Calculated properties

rhombohedral Cs2LiCoF6 [R-3m] ((0001)-plane biaxial strain: +2%) was studied in r2SCAN, where its calculated band gap equals 0.9 eV.

trigonal Cu2ZrP2 [P-3m1] was studied in SCAN, where its density of states within about 0.2 eV of the Fermi level equals 0.118 states/eV per atom.

Within r2SCAN, Ta4FeTe4Se4 [F-43m] (remark: not the ground state) is found to have a magnetic moment of 0.3 μB/atom.

Within r2SCAN, LiAlSe2 [Pna21] is found to have a density of 3.431 g/cm³, a mean distance to the nearest neighbour of 2.425 Å, a lattice constant a of 6.847 Å, a lattice constant b of 8.282 Å, a lattice constant c of 6.550 Å and a mean distance from the Al site to its 4 nearest neighbours of 2.393 Å. Measurements on it find a = 6.823, b = 8.266, c = 6.524 Å (single crystal, single-crystal X-ray diffraction, on the paper's own axes).

tetragonal La2Sc2SnSi [I4mm] ((001)-plane biaxial strain: +0.5%) was studied in MACE-MPA-0 (machine-learned potential), where its volume equals 27 Å³/atom.

Within MACE-MPA-0 (machine-learned potential), NaCl-type cerium monosulfide is found to have a shear modulus (Hill average) of 44.07 GPa, a Young's modulus (Hill average) of 109.8 GPa, an elastic constant C11 of 198.2 GPa, an elastic constant C12 of 8.89 GPa, an elastic constant C44 of 24.91 GPa and a Poisson's ratio (Hill average) of 0.246.

tetragonal SnSi3 [P-4m2] (at the lattice parameters of GeSi3) was studied in PW91 (remark: doubtful), where its density of states within about 0.2 eV of the Fermi level equals 0.022 states/eV per atom.

Within MACE-MPA-0 (machine-learned potential), tetragonal ZrTa7C8 [I4/mmm] ((001)-plane biaxial strain: +1.2%) is found to have a volume of 12 Å³/atom.